Simulation summary

compound & space group & case & theory & remark & result & measured \\
\hline
Mg2BeHgTe4 & P-42m & - & r2SCAN & - & heat of formation -0.66 eV atom⁻¹ & - \\
Rb2HfClBr5 & I4mm & - & MS1 & - & cell volume per atom 35.5 Å³/atom & - \\
Co2HfSi2 & I4/mmm & 2 GPa & PBEsol & - & bulk modulus 216 GPa & - \\
Be4Zn4S7Se & P3m1 & - & LDA & - & heat of formation -0.96 eV atom⁻¹ & - \\
BaSr2CaPd & P4/mmm & - & AM05 & - & cell volume per atom 42.5 Å³/atom & - \\
LaPd2Si & R-3m & - & HISS & - & calculated VBM–CBM gap 0.00 eV & - \\
RbIBr2 & P63/mmc & - & LDA & without LO-TO splitting & highest-frequency Γ mode without LO–TO splitting 216 cm^-1 & - \\
RbTlIn2Cl4 & P2/m & +3.6% biaxial strain in the (010) plane, other dimensions held & PBEsol & - & wavenumber of the lowest-lying optical phonon at the Brillouin zone centre (negative if imaginary) -55.10 cm^-1; relative permittivity εr (electronic contribution, averaged over directions) 3.984; direction-averaged n(0) 1.996 & - \\
YNi4Ge & Cmmm & - & HSE06 & - & wavenumber of the lowest-lying optical phonon at the Brillouin zone centre (negative if imaginary) 97.68 cm^-1 & - \\
Mg2LaTaO6 & C2/m & - & PBEsol & - & heat of formation -2.87 eV atom⁻¹ & - \\
CeCuGe & P6_3/mmc & under biaxial strain of -0.8% in the (0001) plane & AM05+SOC & - & net spin moment 0.29 μB per atom & unstrained CeCuGe (P63/mmc): saturation moment per atom 0.4 μB (powder, 4.2 K, magnetization to 35 T extrapolated to zero field) \\
TiMoS4 & R3m & - & HSE06+D3(BJ) & - & cell volume per atom 17.2 Å³/atom & - \\
TiCr2 & Fd-3m & - & PBEsol+DMFT & - & largest local d moment surviving at long times in the paramagnet 0.128 Bohr magnetons; largest equal-time local magnetic moment of any d shell 1.990 Bohr magnetons; m*/m_band 1.224 & - \\
Mo2GaC MAX phase & - & uniaxial [1-100] strain of +1% & r2SCAN & - & calculated VBM–CBM gap 0.00 eV & unstrained Mo2GaC (P63/mmc): band gap 0 eV (a metal, no gap) \\
Zr2PdAl3 & R-3m & +3% uniaxial strain along [1-100] & LDA & - & DOS near EF (about ±0.2 eV) 1.002 states/eV per atom & - \\
La2MnCoSi6 & Amm2 & -2.25% biaxial strain in the (001) plane & LDA & - & DOS near EF (about ±0.2 eV) 0.434 states/eV per atom & - \\